{"formula": "magnesite (magnesium carbonate)", "sg": "R-3c", "case": "at 6 GPa", "xc": "PBEsol", "remark": "without LO-TO splitting", "highest optical phonon frequency at Γ [1/cm]": 1476, "experiment": "MgCO3 (R-3c) at ambient pressure: highest zone-centre phonon 1446 cm⁻¹ (single crystal, Raman)"}
{"formula": "hcp titanium", "case": "+1.6% biaxial strain in the (0001) plane", "xc": "WC", "remark": "without LO-TO splitting", "highest optical phonon frequency at Γ [1/cm]": 207}